Simulation summary

F6MgTa in P-1 by HSE → sizes of the largest moments within atomic spheres (Ta) 0.41 μB
MnNaO4V in Cmcm by HSE → sizes of the largest moments within atomic spheres (Mn) 4.17 μB
LuNiO3 in Imma by HSE → sizes of the largest moments within atomic spheres (Ni) 1.14 μB; vs experimental value: LuNiO3 (monoclinic P21/n, P21/c): ordered moment 0.7 μB (for Ni, smaller-moment Ni site, charge-ordered)
Ba2NiO6Rh in Fm-3m by HSE → sizes of the largest moments within atomic spheres (Ni) 1.73 μB, sizes of the largest moments within atomic spheres (Rh) 1.33 μB, sizes of the largest moments within atomic spheres (O) 0.24 μB
Sr3YCr2O8 in P1 by HSE → sizes of the largest moments within atomic spheres (Cr) 2.35 μB
CaO5V2 in Pmmn by HSE → sizes of the largest moments within atomic spheres (V) 0.71 μB
Cl6Cs2TiTl in P-1 by HSE → sizes of the largest moments within atomic spheres (Ti) 0.83 μB
Ir2Nd2O7 in Fd-3m by HSE (remark: 4f moments left out) → sizes of the largest moments within atomic spheres (Ir) 0.52 μB; vs experimental value: ordered moment 0.34 μB (pyrochlore, powder, for Ir)
FeMn2O12P3 in C2/c by HSE → sizes of the largest moments within atomic spheres (Fe) 4.08 μB, sizes of the largest moments within atomic spheres (Mn) 3.27 μB
CrGdO4 in I4122 by HSE → sizes of the largest moments within atomic spheres (Gd) 6.89 μB, sizes of the largest moments within atomic spheres (Cr) 0.79 μB; vs experimental value: CrGdO4 (I41/amd): ordered moment 6.8 μB (for Gd, 2 K, neutron powder diffraction), ordered moment 1 μB (for Cr, 2 K, neutron powder diffraction)
GaMoO6Sn in P42nm by HSE → sizes of the largest moments within atomic spheres (Mo) 0.54 μB
Fr3O8Ru2 in R-3m by HSE → sizes of the largest moments within atomic spheres (Ru) 0.62 μB, sizes of the largest moments within atomic spheres (O) 0.15 μB
F4Mn3O2 in C2 by HSE → sizes of the largest moments within atomic spheres (Mn) 4.09 μB, sizes of the largest moments within atomic spheres (F) 0.11 μB
AlBiO6Os in P312 by HSE → sizes of the largest moments within atomic spheres (Os) 0.89 μB
F6LiMgW in P-31c by HSE → sizes of the largest moments within atomic spheres (W) 1.51 μB
SrSnVF6 in P-31c by HSE → sizes of the largest moments within atomic spheres (V) 2.29 μB